First-principles data

Compound	Space group	Case	experimental value	Method	Remark	Result
Ga4Se3S	P63mc	at 6 GPa	-	rev-vdW-DF2	-	electron band mass 0.35 m0
Ir2Pb5	C2/c	-	-	DFT-LDA	-	density of states within about 0.4 eV of the Fermi energy 0.539 states/eV per atom
In3PAsSb	Pm	+2% biaxial strain in the (001) plane	-	PET-OMAD-S (machine-learned potential)	-	strain energy 7.279 meV atom⁻¹; mean in-plane stress σ_∥ (positive = tensile) 1.936 GPa
In2Nb3Ta3	I4mm, tetragonal	-	-	r²SCAN+SOC	-	E_f -0.05 eV/atom
AlCo3Mn2	Cmmm, orthorhombic	uniaxial strain ε = +1% along [001]	-	r²SCAN	-	density of states within about 0.2 eV of the Fermi energy 0.403 states/eV per atom; spin polarization near E_F 66.19 %; maximum local spin moment 2.961 μ_B
BiZnPd5	P4/mmm, tetragonal	+3% (001) biaxial strain	-	AM05	doubtful	density of states within about 0.2 eV of the Fermi energy 0.618 states/eV per atom
ZnPdRuMg2	Imm2, orthorhombic	-	-	r²SCAN	-	density of states within about 0.2 eV of the Fermi energy 0.290 states/eV per atom
Al2SnO4	Cmcm, orthorhombic	-	-	DFT-LDA	-	E_f -2.65 eV/atom
AgPt2Mg4	R-3m, rhombohedral	-	-	GGA-PBEsol	-	density of states within about 0.2 eV of the Fermi energy 0.354 states/eV per atom
InTi2N MAX phase	-	uniaxial strain ε = -2.4% along [1-100]	-	PET-OMAD-S (machine-learned potential)	-	V/N 13.8 Å³/atom
KCoAu3C6N6	P312	-	-	vdW-DF2	doubtful: the run may have ended in a false, metastable or unconverged electronic or spin state	E_f -0.07 eV/atom
BiSnAu	R-3m, rhombohedral	-	-	rVV10	-	V/N 30.0 Å³/atom
In4Co	Im-3m, cubic	-	-	MS0	-	E_f -0.03 eV/atom
GaInTi4C2	R-3m, rhombohedral	-	-	r²SCAN	-	E_f -0.83 eV/atom
tetragonal CHN	-	pressure: 2 GPa	-	PBEsol+D3	-	electron band mass 1.75 m0
Sn2AuCo9	P-3m1, trigonal	-	-	HSE	doubtful: it includes the strain energy of another functional's geometry	E_f 0.01 eV/atom
Ge3Cl2Br4	P-3m1, trigonal	ε_biax = +3.6% in the (0001) plane, all other strains zero	-	DFT-LDA	-	electron band mass 0.47 m0
full-Heusler Co2FeGe	-	-1% (001) biaxial strain	unstrained Co2FeGe (full-Heusler, Fm-3m): saturation moment per atom 1.425 μB	PBEsol+SOC	-	net magnetic moment μ 1.32 μB per atom
AuV	P4/mmm, tetragonal	-	-	PET-OMat-S (machine-learned potential)	without LO-TO splitting	highest optical phonon frequency at Γ 197 cm^-1
bcc Co	-	-	-	RPA@PBEsol	doubtful: it includes the strain energy of another functional's geometry	relative energy E_rel (reference: Pm-3n structure) -14.98 meV atom⁻¹
InAu6Sb	Pmm2, orthorhombic	uniaxial strain ε = -1.5% along [100]	-	PET-MAD-S 1.6 (machine-learned potential)	doubtful: it relaxed to a cell whose proportions differ from the given one's by over 8%	strain energy 0.457 meV atom⁻¹; uniaxial stress (+ tensile, − compressive) -0.493 GPa
NiCo2Fe3	P-3m1, trigonal	-	-	AM05	-	net magnetic moment μ 2.11 μB per atom
Mo2PbAg2O8	R-3m, rhombohedral	-	-	OFR2	-	hole effective mass m_h* harmonically averaged over directions 0.823 m0
GaIn3N2As2	Pmm2, orthorhombic	-	-	HSE	doubtful: it includes the strain energy of another functional's geometry	E_f 0.03 eV/atom
Al5Co4Mn	P4/mmm, tetragonal	-	-	OFR2	-	net magnetic moment μ 0.17 μB per atom
SiP2O6F2	P-3, trigonal	+1.5% (0001) biaxial strain	-	HSE06+D3	doubtful	hole effective mass m_h* harmonically averaged over directions 2.498 m0
Au2ScYSi2	P3m1, trigonal	-	-	rev-vdW-DF2	-	V/N 18.9 Å³/atom
BiInSb2S3Te3	Cm, monoclinic	Cm configuration, 67% heteroatomic pairs	-	DFT-LDA	doubtful: it includes the strain energy of another functional's geometry	E_f -0.26 eV/atom
Cu3MnTi4	P4/mmm, tetragonal	-	-	MS0	doubtful: it includes the strain energy of another functional's geometry	E_f -0.22 eV/atom
FeVAs2	Pmc21, orthorhombic	↑↑ spin arrangement	-	GGA-PBEsol	-	net magnetic moment μ 0.28 μB per atom
Cd2Hg2S2TeSe	P1, triclinic	-	-	GGA-PBEsol	-	E_f -0.33 eV/atom
FeZnPb2O6	R3	+1.5% uniaxial strain along [0001]	-	r²SCAN	-	V/N 12.6 Å³/atom